First-principles data

r2SCAN with HSE06 band edges gives a vanadium-on-Cu substitution in Cu3 Sb4 Tb3 (I-43d, no. 220) (remark: further charges may be stable; 4f levels left out) an acceptor ionization energy (0/-1) of 0.20 eV and a (0/-1) acceptor level below the conduction band of 0.38 eV.

RPA+ on r2SCAN's orbitals gives vacancy-assisted diffusion of substitutional N on O sites in magnesia (MgO) (rock-salt, q=-1) (remark: this method missed its lab check) a 3D migration barrier of 5.36 eV.

DFT-r2SCAN gives the (0 0 1) surface plane of iron monoboride (FeB) (Cmcm, no. 63) (half a layer of FeB termination above FeB) a Fe surface-atom displacement along the outward normal, referenced to the slab center of -0.24 Å and a B surface-atom displacement along the outward normal, referenced to the slab center of -0.18 Å.

DFT-HSE06 gives the (0001) surface plane of antimony(III) selenide (Sb2Se3) (R-3c, no. 167) (Sb termination above 3 Se, from the bulk band edges) an ionization potential of 4.0 eV. As measured, Sb2Se3 (orthorhombic, Pbnm setting, Pnma) has an ionisation energy of 5.13 eV ((100) face, XPS valence band edge and secondary electron cut-off).

DFT-r2SCAN gives a neutral vacant Ir site in In5 Ir1 La1 (P4/mmm, no. 123) (Ir-rich) a formation energy before geometry optimization of 1.91 eV and a variation of the total magnetic moment of 0.0 Bohr magnetons.

DFT-HSE06 predicts that a Si-on-Ga substitution next to a Sn-on-Ga substitution in β-gallia (C2/m, no. 12) (remark: shallow levels aren't counted) has a stable charge state for all Fermi levels in the gap of 2 e.

r2SCAN with HSE06 band edges gives a vacant Sn site in stannite AZTS (remark: further charges may be stable) a zero-phonon line for electron capture in charge state 0 of 0.82 eV, a Franck–Condon relaxation energy on electron trapping by the 0 charge state of 0.74 eV, a mean phonon energy E_ph for capture of an electron by the 0 charge state of 14 meV and a classical barrier for electron capture by multiphonon emission at a center of charge 0 of 0.00 eV.

DFT-HSE06 predicts that a La-on-Ca substitution in distorted perovskite calcium hafnium sulfide has a (+1/0) donor level above the valence band of 2.34 eV and a donor ionization energy (+1/0) of 0.00 eV.

DFT-r2SCAN predicts that the (100) surface of CaNbF6 (C2/m) (ending in F over CaNbF4, from the bulk band edges) has an ionization potential of 4.6 eV.

r2SCAN+rVV10 gives Fe1 S5 Ta2 (Cmcm, no. 63) an electron affinity E_EA of the free-standing monolayer of 5.50 eV, a monolayer thickness excluding van der Waals radii of 4.31 Å, an interlayer distance in the bulk crystal of 6.20 Å and a shortest interlayer contact distance d_min of 3.53 Å.

DFT-HSE06 gives a Sr-on-Hf substitution next to a Ta-on-Hf substitution in ordered Hf0.5Zr0.5O2 (Pc, no. 7) (an ordered alloy) (remark: some electrons of Sr_Hf–Ta_Hf(-5) may be the host's own; Sr_Hf–Ta_Hf(-5) may not be converged) a (-3/-5) transition level above the valence band of 5.40 eV and a (-3/-5) transition level below the conduction band of 0.18 eV.

DFT-HSE06 predicts that an α-lanthanum scandium borate(1 1 -1) slab (3 O termination above ScO, from the bulk band edges) has an electron affinity (EA) of 1.3 eV.

r2SCAN+rVV10 predicts that a neutral vacant S site in Ca1 F1 S2 Sb1 (P4/nmm, no. 129) (site 2c at 0.25 0.25 0.38, S-rich) (remark: Another defect let the crystal relax to a form that is 11 meV per atom lower, so the crystal is unstable at 0 K, and these numbers are for the undistorted form) has a defect formation enthalpy ΔH_f of 1.5 eV.

r2SCAN+rVV10 predicts that the (0001) surface of WMo3S8 (P-6m2) (ending in S over Mo, S, S, Mo, S, S and W, from the bulk band edges) has an ionization potential of 5.4 eV.

r2SCAN+U predicts that the (100) surface of BaNd2NiO5 (Immm) (ending in BaNd2NiO5 over BaNd2NiO5) (remark: 4f moments left out) has a magnetic moment within the atomic spheres of the uppermost Ni atoms of 1.61 Bohr magnetons.

r2SCAN+rVV10 with HSE06 band edges predicts that a P-on-S substitution in Ba3 S5 Ti1 (I4/mcm, no. 140) (site 16l at 0.15 0.65 0.35) has a (+2/+1) double donor level above the valence band of 0.20 eV, a (+2/+1) double donor level below the conduction band of 2.00 eV, a (+1/-1) transition level above the valence band of 0.94 eV and a (+1/-1) transition level below the conduction band of 1.27 eV.